Calculated properties

compound	symmetry	experimental value	theory	mean atomic volume [Å3/atom]
Sc2Si3	Fdd2	-	DFT (r2SCAN)	16
MnSn3	P-1	-	DFT (r2SCAN)	24
Ru3Rh7	P-6m2	-	DFT (r2SCAN)	14
Ba3Ru2O9	C2/c	-	r2SCAN+U	14
GaAlN2	Pmc21	-	hybrid DFT (HSE06)	11
orthorhombic thallium strontium oxide (Tl₂SrO₄)	#62	volume 14.27 Å³/atom (diffraction)	r2SCAN+rVV10	14
RbInTe2	I4/mcm	-	HSE06+D3	34
Fe7Ni5	P4/mmm	-	DFT (r2SCAN)	11
cubic scandium molybdenum nitride (Sc₃MoN₄)	#217	-	HSEsol	11
monoclinic bismuth indium sulfide (BiInS₄)	#10	-	r2SCAN+rVV10	23
rhombohedral ordered Sn₀.₅Ge₀.₅Se	#160	-	vdW-DF-cx	24
tetragonal palladium zinc selenide (Pd₅ZnSe)	#123	-	DFT (r2SCAN)	16